Computed values

Formula & Symmetry & measured & Theory & Mean plasma frequency [eV] \\
\hline
Sr14Ge11N6 & Pmn2_1 & - & r²SCAN+rVV10, from the Fermi surface & 1.89 \\
ordered Rb0.5K0.5BiO3 & Fm-3m & - & r²SCAN, from the Fermi surface & 2.45 \\
Cu2Si & Fm-3m & - & r²SCAN, from the Fermi surface & 9.22 \\
IrZn2 & Cmcm & - & r²SCAN+rVV10, from the Fermi surface & 5.25 \\
TaO2 & Pca2_1 & - & r²SCAN, from the Fermi surface & 1.02 \\
NdOs2 & P6_3/mmc & - & r²SCAN, from the Fermi surface & 3.86 \\
CuS & R-3m & CuS (P63/mmc): plasma energy 4.02 eV (nanostructure, Drude fit) & r²SCAN, from the Fermi surface & 4.07 \\
BiTaSe2 & P-6m2 & - & r²SCAN+rVV10, from the Fermi surface & 4.94 \\
Y2AsSe & P4/mmm & - & r²SCAN+rVV10, from the Fermi surface & 4.85 \\
Mg2SbN & Cmcm & - & r²SCAN, from the Fermi surface & 5.10 \\
GaB2 & P6/mmm & - & r²SCAN, from the Fermi surface & 11.15 \\
Ta2O3F3 & R-3m & - & r²SCAN, from the Fermi surface & 3.50 \\
CsTa3Te3 & P2_1/m & - & r²SCAN, from the Fermi surface & 2.01 \\
ZrIr & Cmcm & - & r²SCAN, from the Fermi surface & 4.25 \\
Bi2Sb & Imma & - & r²SCAN+rVV10, from the Fermi surface & 2.73 \\
Ba3Ca4Ru & C2/m & - & r²SCAN, from the Fermi surface & 1.34 \\
GeTaS3 & Pnma & - & r²SCAN, from the Fermi surface & 2.26 \\
ordered Ba0.5Ca0.5NbO3 & R32 & - & r²SCAN, from the Fermi surface & 4.54 \\
AcTa2O6 & P4/mmm & - & r²SCAN+rVV10, from the Fermi surface & 3.63 \\
HfGe & Pnma & - & r²SCAN, from the Fermi surface & 2.61 \\
Ta6Te5 & Cmcm & - & r²SCAN, from the Fermi surface & 1.23 \\
Th3Ge2 & P4/mbm & - & r²SCAN, from the Fermi surface & 3.06 \\
TaMoN2 & P-6m2 & - & r²SCAN, from the Fermi surface & 5.32 \\
Sc7Ti4N12 & P-1 & - & r²SCAN, from the Fermi surface & 2.43 \\